| Compound | Space group | System | Theory | Calculated band gap [eV] | measured |
|---|---|---|---|---|---|
| hexagonal IrTa3Zr2 | P6_3/mmc, No. 194 | (10-10) surface, 9.5 Å film | DFT (PBEsol) | 0.00 | - |
| BaLu2NiO5 | Immm | - | hybrid DFT (HSE06) | 3.39 | - |
| InTl4I5 | - | slab cut parallel to the (010) plane, about 10 Å thick, with Ag for the outermost In | hybrid DFT (HSE06) | 2.59 | - |
| tetragonal Au2Ba | I4_1/amd, No. 141 | - | hybrid DFT (HSE06) | 0.00 | - |
| MoCoGe | Pnma | - | hybrid DFT (HSE06) | 0.00 | - |
| rhombohedral ordered AlP0.4Sb0.6 | R3m, No. 160 | (11-20) surface, 8.3 Å film | DFT (PBEsol) | 0.78 | - |
| tetragonal Al2CuAgTe4 | I-42m, No. 121 | - | WC | 0.53 | - |
| LaSF | P-6m2 | (11-20) surface, 16.4 Å film | hybrid DFT (HSE06) | 2.73 | bulk LaSF (tetragonal, PbFCl type, P4/nmm): optical gap = 3.0 eV (diffuse reflectance) |
| hexagonal SnHgYb | P6_3mc, No. 186 | (11-20) surface, 9.6 Å film | HSEsol | 0.00 | - |
| orthorhombic Ni2La3Ge2 | Immm, No. 71 | (100) surface, 8.5 Å film | DFT (r2SCAN) | 0.00 | - |
| SnCl2 | C2/m | - | HSE12 | 3.05 | SnCl2 (Pnma): band gap = 3.9 eV (300 K, diffuse reflectance) |
| Pt7Ag6 | R-3m | (10-11) surface, 9.0 Å film | hybrid DFT (HSE06) | 0.00 | - |